Simulation summary

NiHfZrSi3 (Amm2) was studied in PET-OMat-S (machine-learned potential), where its enthalpy of formation equals -0.52 eV atom⁻¹. Experimentally, unstrained InCa2SbO6 (P21/c) has a band gap of 4.5 eV (powder, diffuse reflectance). Within r²SCAN+D3(BJ)-ATM, InCa2SbO6 (C2/m) (biaxially strained by -1.6% in the (100) plane) is found to have a computed bandgap of 3.03 eV. Within HSE06, Ga2S2Se (Cc) (biaxially strained by -2% in the (001) plane) is found to have a lowest zone-center optical phonon frequency (negative if imaginary) of 64.86 cm⁻¹. PtRbO6Cl (P312) was studied in PBEsol, where its ε(0) equals 9.2.